Calculated properties

ZrULi4N4 [C2/m] by r2SCAN meta-GGA → volume 10.9 Å3/atom
Ta2IrB3 [Cmcm] by DFT (PBE) → volume 10.9 Å3/atom
ScKCs2F6 [Fm-3m] by HSE06 hybrid DFT → enthalpy of formation -3.46 eV/atom
ZrO2 [Pca21] by HSE06 hybrid DFT → theoretical bandgap energy 5.54 eV [experiment: ZrO2 (phase not stated): band gap 5.6 eV]
ZrH2P2O6 [P-3m1] by HSE06 hybrid DFT → theoretical minimum direct band gap 6.07 eV
LuMn2 [Cmcm] by r2SCAN meta-GGA → magnetic moment per atom 2.07 μ_B/atom
beta-ZrNBr by r²SCAN+rVV10 → mass density 5.48 g/cm³, energy above the convex hull of competing phases -190 meV per atom, atomisation energy per atom 6.03 eV/atom
Mo2SrO4 [Cmcm] by r²SCAN+U → volume 12.7 Å3/atom
Bi2CdMg2 [Pbcn] by r2SCAN meta-GGA → magnetic moment per atom 0.00 μ_B/atom
P3O4F5 [P1] by r²SCAN+D4 → enthalpy of formation -2.40 eV/atom
ZnNd2O4 [I-4m2] by r2SCAN meta-GGA (remark: 4f moments left out) → magnetic moment per atom 0.00 μ_B/atom
NbSCl3 [C2/c] by r²SCAN+rVV10 → magnetic moment per atom 0.00 μ_B/atom
InAuHf [F-43m] by r²SCAN with spin-orbit coupling → E_inv (r2SCAN, negative for inverted bands) 1.15 eV
NbTeCl [R3m] by r²SCAN+rVV10 → theoretical ΔE (lowest direct gap − fundamental gap, free-standing 1L) 0.33 eV, isolated-layer ionization energy IE (work function if metallic) 4.71 eV, vacuum-level shift from one side of a freestanding layer to the other 0.43 eV, theoretical bandgap difference ΔE_g (isolated layer minus bulk crystal) 0.20 eV, total magnetic moment per area of an isolated single layer 0 μB per nm²
TiZrSrBaO6 [P4/nmm] by HSE06 hybrid DFT → enthalpy of formation -3.32 eV/atom
CoLiS2 [I-42d] by r2SCAN meta-GGA → largest site-resolved magnetic moment 2.13 Bohr magnetons, magnetisation μ_0M 0.02 T, modulus of the electron spin polarization P(E_F) 0.0 %, min(E_non-FM) − E_FM -148 meV per magnetic atom
rocksalt ZrC [Fm-3m] by DFT (PBE) → incompressibility 223 GPa [experiment: bulk modulus 223 GPa (cubic, polycrystal, 293 K)]
Ni9ReTi2 [R-3m] by r2SCAN meta-GGA → magnetic moment per atom 0.00 μ_B/atom
L12 Pd3Co by DFT (PBE) → magnetic moment per atom 0.77 μ_B/atom [experiment: Pd3Co (phase not stated): saturation moment per atom 0.85 μB (extrapolated to 0 K and infinite field, magnetic induction)]
AgTaO5Te [C2/m] by r2SCAN meta-GGA → magnetic moment per atom 0.00 μ_B/atom
Fe(OH)Cl2·H2O [P1] by r²SCAN+rVV10 → enthalpy of formation -1.16 eV/atom
Co2SiP4S [C2/m] by DFT (PBE) → volume 14.6 Å3/atom
VLi3O4 [P63mc] by r²SCAN with spin-orbit coupling → valence-band-edge spin splitting calculated with r²SCAN 0.000 meV, r2SCAN-calculated Rashba SOC parameter α of the VB edge 0.00 eV Å, CBM spin splitting (r2SCAN) 0.000 meV, valley splitting Δ_v of the valence band edge at the r²SCAN level 0.000 meV
Bi2O3 [P42/nmc] by DFT (PBE) → volume 18.0 Å3/atom [experiment: Bi2O3 (P-421c): volume 16.88 Å³/atom (diffraction)]
NaCu2CmF8 [I422] by r2SCAN meta-GGA → largest site-resolved magnetic moment 6.44 Bohr magnetons, magnetisation μ_0M 0.38 T, min(E_non-FM) − E_FM -16 meV per magnetic atom
SnPbTl2Te4 [I-42m] by r²SCAN+rVV10 → mass density 7.60 g/cm³, energy above the convex hull of competing phases 24 meV per atom, atomisation energy per atom 3.00 eV/atom
BeSrSi [P63/mmc] by DFT (PBE) → enthalpy of formation -0.27 eV/atom
FeMg2SrH8 [P-3m1] by HSE06 hybrid DFT → theoretical minimum direct band gap 3.98 eV
PtAgKO2 [Cmcm] by HSE06 hybrid DFT → theoretical bandgap energy 2.29 eV
Pd4Pt3Cu4 [C2/m] by r2SCAN meta-GGA → enthalpy of formation -0.10 eV/atom
MnV2O6 [I4122] by DFT (PBE) → theoretical minimum direct band gap 0.82 eV [experiment: MnV2O6 (C2/m): smallest direct gap 1.44 eV (powder, diffuse reflectance)]
LaK6Sb3 [C2/m] by r²SCAN+rVV10 → enthalpy of formation -0.71 eV/atom